Simulation summary

When an ultrathin sheet of Ge4SSeTe2 (+1.6% biaxial strain in its plane) is calculated with HSE06@PBE, the computed direct gap E_g,dir is 1.252 eV.
When YTaO4 (P-4m2, no. 115) is calculated with GW (G₀W₀@PBE), the computed direct gap E_g,dir is 4.116 eV. Experiment gives YTaO4 (C2/c) a band gap of 5.0 eV (transmittance).
We ran HSE06 hybrid DFT on InGaPAs (R3m, no. 160) (+2.4% biaxial strain in the (0001) plane) and found that its computed direct gap E_g,dir is 0.757 eV.
We ran HSE06 hybrid DFT on PbTiO3 (Pm-3m) (on the lattice of PbHfO3) and found that its computed direct gap E_g,dir is 2.844 eV.
We ran HSE03 on ZnInAlO4 (Imma) (-1.5% uniaxial strain along [010]) and found that its computed direct gap E_g,dir is 3.688 eV.
We ran HSE06@PBE on perite (PbBiO2Cl) (-2% biaxial strain in the (100) plane) and found that its computed direct gap E_g,dir is 2.878 eV. In experiments on PbBiO2Cl (Cmcm), the optical gap is 2.45 eV (at an unstated temperature, by diffuse reflectance, on a powder).
We ran HSE06@PBE on AgP2 (P21/c, no. 14) (-2% biaxial strain in the (001) plane) and found that its computed direct gap E_g,dir is 1.453 eV.
We ran DFT (PBEsol) on GeSi2N4 (Pm, no. 6) (+1.6% uniaxial strain along [100]) and found that its computed direct gap E_g,dir is 3.692 eV.
When NaAlSiO4 (P63, no. 173) is calculated with r2SCAN meta-GGA, the computed direct gap E_g,dir is 4.814 eV.
When ScHF2 (P4/mmm, no. 123) is calculated with r2SCAN meta-GGA, the computed direct gap E_g,dir is 3.627 eV.
When GaAlB2N4 (Cm, no. 8) (-2% biaxial strain in the (100) plane) is calculated with r2SCAN+D3(BJ), the computed direct gap E_g,dir is 4.535 eV.
We ran GFN1-xTB (tight binding) on an ultrathin sheet of PtZrSSe3 and found that its computed direct gap E_g,dir is 0.750 eV.